Crystal  Space group  Case  Method  Cell volume per atom [Å3/atom]  expt.
AlB2-type Al2Th  -  +2.4% uniaxial strain along [0001]  DFT-PBEsol  23.0  unstrained Al2Th (P6/mmm): volume 23.13 Å³/atom (diffraction)
AlSc4N5  R-3m  -  PET-OMat-S (machine-learned potential)  10.9  -
orthorhombic Si2GeO6  C222, orthorhombic  -  PET-OMAD-S (machine-learned potential)  14.7  -
trigonal Ge2Sc2Te5  P3m1, trigonal  -  rev-vdW-DF2  28.7  -
monoclinic Ir2LiNaO4  P2/m, monoclinic  +2.4% biaxial strain in the (010) plane  SevenNet-0 (machine-learned potential)  11.2  -
monoclinic Ge6SeTe5  Cm, monoclinic  -2% biaxial strain in the (001) plane  DFT-PBEsol  25.2  -
tetragonal Si2GeSn  P-4m2, tetragonal  -2% biaxial strain in the (001) plane  DFT (LDA)  23.0  -
rhombohedral Be2KBO3F2  R-3c, rhombohedral  +2.4% uniaxial strain along [0001]  DFT-PBEsol  12.1  unstrained Be2KBO3F2 (R-3c): volume 11.75 Å³/atom (291 K, diffraction)
ScAlN2  I-42d  -  PET-MAD-S 1.6 (machine-learned potential)  12.3  -
monoclinic TiZr2HfN4  P2/m, monoclinic  -  DFT-PBEsol  11.1  -
hexagonal Nb4TaP5  P-6m2, hexagonal  -  DFT-PBEsol  15.6  -
hexagonal Sn4AlInAs2  P-6m2, hexagonal  -  DFT-r2SCAN  25.7  -
MgCdSe2  R3m  -  SevenNet-0 (machine-learned potential)  28.4  -
L12 Nb3Si  -  -  DFT-PBEsol  16.3  volume 18.79 Å³/atom (diffraction)
orthorhombic Zr2ScKO6  Amm2, orthorhombic  -  DFT-r2SCAN  14.1  -
Ti2CoCu  Pm  -  DFT-PBE  13.8  -
rhombohedral Pb4S3Se  R-3m, rhombohedral  at 3 GPa  MACE-MPA-0 (machine-learned potential)  26.5  -
Al6AsSb5  P3m1  -  SevenNet-0 (machine-learned potential)  29.1  -
normal spinel dimagnesium titanate  -  at 10 GPa  rigid-ion Morse (force field)  10.2  -
monoclinic VTaS5  Pm, monoclinic  at 5 GPa  DFT-PBEsol  18.0  -
hexagonal Zn3LiB  P6/mmm, hexagonal  at 6 GPa  DFT-PBE  13.0  -
alpha-AlF3  R-3c  -  DFT (LDA)  10.2  volume 10.92 Å³/atom (diffraction)
orthorhombic Hf2CSi  Pmmn, orthorhombic  at 3 GPa  AM05  15.0  -
tetragonal SnLi2BaSe4  P-42_1m, tetragonal  -  PET-OMat-S (machine-learned potential)  30.7  -
ZrN  P63/mmc  -1.5% biaxial strain in the (0001) plane  WC  11.6  unstrained ZrN (Fm-3m): volume 11.99 Å³/atom (diffraction)
monoclinic PbSnO2  Cm, monoclinic  -  rev-vdW-DF2  18.6  -
monoclinic Y2C2N4O  C2/c, monoclinic  +1% biaxial strain in the (001) plane  MACE-MPA-0 (machine-learned potential)  12.7  -
rhombohedral Ni3Pd4  R-3m, rhombohedral  +2% biaxial strain in the (0001) plane  MEAM (force field)  13.7  -
trigonal AgNaCl2  P3m1, trigonal  -  DFT-PBE  22.6  -
SnSi2Ge3  P3m1  -0.5% biaxial strain in the (0001) plane  GFN1-xTB (tight binding)  24.4  -
trigonal Sn2VS3Se3  P3m1, trigonal  -  PBE+D3(BJ)  22.0  -
Li8GeO6  P63cm  +0.5% uniaxial strain along [1-100]  DFT-PBEsol  9.3  unstrained Li8GeO6 (P63cm): volume 9.37 Å³/atom (diffraction)